DFT results

Ga3Al3NAs5 (Pm, monoclinic); DFT (PBEsol); lattice constant a 5.388 Å; lattice constant b 3.849 Å; lattice constant c 11.73 Å; density 4.635 g/cm³; mean distance to the nearest neighbour 2.272 Å; β of the conventional cell 90.14 °
CsAgCl2 (Cmcm); DFT (PBE); lattice constant a 4.472 Å; lattice constant b 19.51 Å; lattice constant c 5.777 Å; density 4.107 g/cm³; mean distance to the nearest neighbour 2.817 Å [experiment: a = 4.374, b = 19.199, c = 5.685 Å (diffraction, on the paper's own axes)]
Ta3Mn2FeC (Fd-3m, cubic); DFT (PBE); lattice constant a 11.42 Å
MgSnO2 (P4mm); PBE+D3(BJ); lattice constant a 3.865 Å; lattice constant c 4.577 Å; density 4.250 g/cm³; mean distance to the nearest neighbour 2.055 Å
Mo4S3Te5 (Pm), -1.5% biaxial strain in the (001) plane; PBE+D3(BJ); lattice constant a 5.683 Å; lattice constant b 3.303 Å; lattice constant c 13.62 Å; density 7.266 g/cm³; mean distance to the nearest neighbour 2.519 Å; shortest distance from Mo to its first shell of neighbours 2.378 Å
MoCrC2 (P6_3/mmc, hexagonal), +0.5% biaxial strain parallel to (0001); DFT (PBEsol); lattice constant a 2.810 Å; lattice constant c 10.84 Å; density 7.703 g/cm³; mean distance to the nearest neighbour 2.079 Å; shortest distance from C to its first shell of neighbours 2.043 Å; longest distance from C to its first shell of neighbours 2.189 Å
HfZr3N4 (R-3m), -1.5% uniaxial strain along [0001]; DFT (PBEsol); lattice constant a 3.220 Å; lattice constant c 31.05 Å; density 9.080 g/cm³; mean distance to the nearest neighbour 2.255 Å; shortest distance from Hf to its first shell of neighbours 2.235 Å; longest distance from Hf to its first shell of neighbours 2.235 Å
Hg5Se4Te (I-4m2), +1% uniaxial strain along [001]; DFT (PBEsol); lattice constant a 4.395 Å; lattice constant c 31.05 Å; density 8.009 g/cm³; mean distance to the nearest neighbour 2.679 Å; shortest distance from Te to its first shell of neighbours 2.791 Å; longest distance from Te to its first shell of neighbours 2.791 Å
Ag2NiMo2O8 (P-1, triclinic); PBE+U; lattice constant a 6.002 Å; lattice constant b 6.047 Å; lattice constant c 6.050 Å
Ga4Sb3Bi (Cm, monoclinic); DFT (PBEsol); lattice constant a 14.32 Å; lattice constant b 8.691 Å; lattice constant c 10.39 Å; density 6.049 g/cm³; mean distance to the nearest neighbour 2.655 Å; β of the conventional cell 133.5 °
HfTa2C2Si (P3m1, trigonal); DFT (PBE); lattice constant a 3.235 Å; lattice constant c 9.066 Å; density 11.97 g/cm³; mean distance to the nearest neighbour 2.302 Å; shortest distance from Si to its first shell of neighbours 2.729 Å; longest distance from Si to its first shell of neighbours 2.847 Å
TaMoN2 (Imm2, orthorhombic), [010] axis strained uniaxially by -1.2%; DFT (PBEsol); lattice constant a 2.908 Å; lattice constant b 11.33 Å; lattice constant c 4.934 Å; density 12.46 g/cm³; mean distance to the nearest neighbour 2.174 Å; shortest distance from Ta to its first shell of neighbours 2.168 Å
Ti2TaNbN4 (P2/m); DFT (PBE); lattice constant a 5.303 Å; lattice constant b 3.055 Å; lattice constant c 5.341 Å; density 8.654 g/cm³; mean distance to the nearest neighbour 2.148 Å; β of the conventional cell 109.3 °
SnGeSi (Pmm2), +0.75% uniaxial strain along [001]; DFT (r2SCAN); lattice constant a 4.130 Å; lattice constant b 4.161 Å; lattice constant c 17.89 Å; density 4.741 g/cm³; mean distance to the nearest neighbour 2.515 Å; shortest distance from Si to its first shell of neighbours 2.427 Å
hexagonal LiZnSb (P63mc), at 6 GPa; DFT (r2SCAN); lattice constant a 4.294 Å; lattice constant c 6.915 Å; density 5.838 g/cm³; mean distance to the nearest neighbour 2.647 Å; shortest distance from Sb to its first shell of neighbours 2.607 Å; longest distance from Sb to its first shell of neighbours 3.148 Å [experiment: LiZnSb (GaGeLi type, P63mc) at ambient pressure: a = 4.431, c = 7.157 Å (diffractometer), density 5.222 g/cm³]
marcasite-type RuAs2 (Pnnm), -1.5% uniaxial strain along [010]; DFT (PBEsol); lattice constant a 5.461 Å; lattice constant b 6.078 Å; lattice constant c 2.968 Å; density 8.458 g/cm³; mean distance to the nearest neighbour 2.414 Å; shortest distance from Ru to its first shell of neighbours 2.414 Å [experiment: RuAs2 (Pnnm): a = 5.428, b = 6.183, c = 2.969 Å (diffraction, on the paper's own axes); unstrained RuAs2 (loellingite, Pnnm): density 8.364 g/cm³ (298 K)]
β-Si3N4, [0001] axis strained uniaxially by +1%; DFT (PBEsol); lattice constant a 7.613 Å; lattice constant c 2.940 Å; density 3.157 g/cm³; mean distance to the nearest neighbour 1.737 Å; shortest distance from Si to its first shell of neighbours 1.734 Å; longest distance from Si to its first shell of neighbours 1.748 Å [experiment: unstrained Si3N4 (β, P63/m): a = 7.608, c = 2.911 Å, density 3.1 g/cm³ (ceramic, hot-pressed)]
CdMnZnS3 (Imm2, orthorhombic), -0.75% biaxial strain parallel to (001); DFT (PBEsol); lattice constant a 3.840 Å; lattice constant b 3.857 Å; lattice constant c 16.99 Å; density 4.341 g/cm³; mean distance to the nearest neighbour 2.360 Å; shortest distance from Zn to its first shell of neighbours 2.325 Å
MnSnS3 (R3m, rhombohedral); rev-vdW-DF2; lattice constant a 3.540 Å; lattice constant c 27.73 Å; density 4.465 g/cm³; mean distance to the nearest neighbour 2.451 Å
Ge4SSeTe2 (Pm), at 1.5 GPa; rev-vdW-DF2 (remark: doubtful); lattice constant a 4.430 Å; lattice constant c 10.98 Å; longest distance from Te to its first shell of neighbours 2.791 Å
ZnCdPbO3 (P4mm, tetragonal); r2SCAN+rVV10; lattice constant a 4.047 Å; lattice constant c 11.56 Å; density 7.594 g/cm³; mean distance to the nearest neighbour 2.153 Å
GaAlAsSb (P3m1, trigonal); DFT (PBE); lattice constant a 4.210 Å; lattice constant c 6.950 Å; density 4.566 g/cm³; mean distance to the nearest neighbour 2.545 Å; shortest distance from Sb to its first shell of neighbours 2.626 Å; longest distance from Sb to its first shell of neighbours 2.703 Å
InGaAl3As5 (R3m), -0.75% biaxial strain in the (0001) plane; DFT (PBE); lattice constant a 4.085 Å; lattice constant c 50.67 Å; density 4.354 g/cm³; mean distance to the nearest neighbour 2.492 Å; shortest distance from Al to its first shell of neighbours 2.481 Å; longest distance from Al to its first shell of neighbours 2.494 Å
NbNiSi4 (F222, orthorhombic), P = 4 GPa; DFT (PBE); lattice constant a 4.575 Å; lattice constant b 7.987 Å; lattice constant c 8.893 Å; density 5.395 g/cm³; mean distance to the nearest neighbour 2.581 Å; shortest distance from Si to its first shell of neighbours 2.575 Å